First-principles data

PBEsol gives zirconium orthogermanate (ZrGeO₄) [C2/m, No. 12] a Debye temperature from elastic wave velocities of 350.1 K.
PET-OMAD-S (machine-learned potential) gives SnGe3Si2N8 [Pm] a Debye temperature from elastic wave velocities of 570.9 K.
SevenNet-0 (machine-learned potential) predicts that GaAl₂As₃ [P3m1, No. 156] has a Debye temperature from elastic wave velocities of 322.0 K.
GFN1-xTB (tight binding) predicts that 2H-germanium (started as lonsdaleite) has a Debye temperature from elastic wave velocities of 285.0 K. In experiments on Ge (diamond, Fd-3m), the Debye temperature is 370 K.
WC gives Li₂PbO₂ [C2/c, No. 15] a Debye temperature from elastic wave velocities of 199.3 K.
PET-OMAD-S (machine-learned potential) predicts that GeSi8C [Imm2] has a Debye temperature from elastic wave velocities of 564.0 K.
GFN1-xTB (tight binding) predicts that In3P2As [Imm2] has a Debye temperature from elastic wave velocities of 230.0 K.
PBEsol predicts that trisodium trithioarsenite (Na₃AsS₃) [R3c, No. 161] has a Debye temperature from elastic wave velocities of 269.4 K.
PBE predicts that ordered Ge₀.₇₅Sn₀.₂₅ [Cm, No. 8] (remark: doubtful) has a Debye temperature from elastic wave velocities of 282.2 K.
MACE-MPA-0+D3(BJ) (machine-learned potential) gives ordered Ga₀.₅Al₀.₅Sb [Cm, No. 8] a Debye temperature from elastic wave velocities of 249.8 K.
PBEsol predicts that ordered Ga₀.₇₅Al₀.₂₅Sb [P4̄m2, No. 115] has a Debye temperature from elastic wave velocities of 262.1 K.
PBE gives ZrTaC2 [P4/mmm] a Debye temperature from elastic wave velocities of 635.4 K.
MACE-MPA-0 (machine-learned potential) gives fluorite hafnium dioxide a Debye temperature from elastic wave velocities of 483.7 K. In the lab, HfO2 (P21/c) shows a Debye temperature of 484 K (polycrystal, from elastic constants, from sonic-resonance elastic moduli).
RPBE gives rocksalt tin(II) selenide [Fm3̄m, No. 225] (remark: doubtful) a Debye temperature from elastic wave velocities of 237.2 K. Measurements on SnSe (phase not stated) find a Debye temperature of 210 K (80 K).
PBEsol gives CuAu-ordered In₀.₅Ga₀.₅Sb (remark: doubtful: the k-mesh, or the interpolation on it, may be too coarse) a Debye temperature from elastic wave velocities of 200.5 K.
RPBE gives TiInN₂ [P4/mmm, No. 123] a Debye temperature from elastic wave velocities of 536.6 K.
PW91 gives In2AlP2Sb [I-4m2] a Debye temperature from elastic wave velocities of 279.5 K.
PBEsol predicts that MnSe [Fm-3m] (remark: not the ground state) has a Debye temperature from elastic wave velocities of 310.3 K. Experimentally, MnSe (Fm-3m) has a Debye temperature of 360 K (cubic).
PW91 predicts that TaCo₃ [Pm3̄m, No. 221] (on the lattice of TaRu3) has a Debye temperature from elastic wave velocities of 307.9 K.
PBEsol predicts that ordered Sn₀.₂₅Si₀.₂₅Ge₀.₅ [Pmm2, No. 25] has a Debye temperature from elastic wave velocities of 325.6 K.
PBEsol predicts that CsTlAs₂F₁₂ [P1̄, No. 2] has a Debye temperature from elastic wave velocities of 154.6 K.
MACE-MPA-0 (machine-learned potential) predicts that BaHfS3 [Pm-3m] has a Debye temperature from elastic wave velocities of 295.6 K.
SevenNet-l3i5 (machine-learned potential) gives Mg3ZnO4 [P4/mmm] a Debye temperature from elastic wave velocities of 704.7 K.
PBE predicts that chromium mononitride (CrN) [I4/mmm, No. 139] has a Debye temperature from elastic wave velocities of 780.5 K.